Calculations on CsRbSCl₆ (space group P4/nmm) with WC (remark: doubtful) yield a harmonic mean of the directional hole effective masses of 2.404 mₑ.

With PET-OMAD-S (machine-learned potential), we obtain for zirconium tantalum carbide (ZrTa₅C₆) (space group P3̄m1) a C44 of 210.4 GPa.

With PBEsol, we obtain for cubic SrZrO₃ (space group Pm3̄m) (pressure: 7.5 GPa) (remark: doubtful) a harmonic mean of the directional hole effective masses of 1.171 mₑ.

Calculations on α-quartz-type CO₂ with SevenNet-l3i5 (machine-learned potential) yield a volume per atom of 7.6 Å³/atom. In the lab, CO2 (Pa-3) shows a volume of 14.82 Å³/atom (150 K, diffraction).